Computed values

1. PdFe3 [No. 225]: r²SCAN formation energy 0.01 eV per atom
2. ordered LiTa0.5Nb0.5O2 [No. 51]: r²SCAN formation energy -2.60 eV per atom
3. Nb4TaTi2 [No. 166]: r²SCAN formation energy 0.03 eV per atom
4. GaZnGeN3 [No. 4]: r²SCAN formation energy -0.43 eV per atom
5. BiDySbAsSe6 [No. 11]: r2SCAN+rVV10 formation energy -0.72 eV per atom
6. Si3PON5 [Pc]: r²SCAN formation energy -1.31 eV per atom
7. RhSmS3 [No. 62]: HSE06+D3 formation energy -1.63 eV per atom
8. LaGa2 [P6/mmm]: r²SCAN formation energy -0.82 eV per atom; vs experiment: formation enthalpy -207 kJ/mol (298.15 K, liquid gallium solution calorimetry)
9. Au2Pd7La3 [No. 123]: r2SCAN+rVV10 formation energy -0.78 eV per atom
10. MgCs2Cl4 [No. 227]: r²SCAN formation energy -2.17 eV per atom
11. Ti6Al2N9H2 [No. 164]: r²SCAN formation energy -1.59 eV per atom
12. TlCuVO4 [Pna21]: r2SCAN+U formation energy -1.61 eV per atom
13. Ga4ZnSe5 [No. 156]: HSE06+D3 formation energy -0.66 eV per atom
14. SiBC2 [No. 216]: r²SCAN formation energy 0.54 eV per atom
15. BeMgSiO4 [No. 62]: r²SCAN formation energy -2.89 eV per atom
16. AlGeO3 [No. 12]: r2SCAN0 formation energy -2.52 eV per atom
17. W2ReB2C2 [P63mc]: r²SCAN formation energy -0.23 eV per atom
18. BiTa2Hf [No. 63]: r²SCAN formation energy -0.03 eV per atom
19. orthorhombic BaBr2 [Pnma]: r²SCAN formation energy -2.55 eV per atom; vs experiment: formation enthalpy -180.38 kcal/mol (298 K)
20. Ta3WS8 [Imm2]: vdW-DF-cx formation energy -1.07 eV per atom
21. Rb10Cu2Cd3Sn3Sb2 [Cmcm]: r²SCAN formation energy -0.32 eV per atom
22. In2ZrSe3 [P21/m]: r2SCAN+rVV10 formation energy -0.96 eV per atom
23. ordered InAs0.75P0.25 [No. 25]: r2SCAN+rVV10 formation energy -0.36 eV per atom
24. AuSbS2 [No. 14]: r²SCAN formation energy -0.20 eV per atom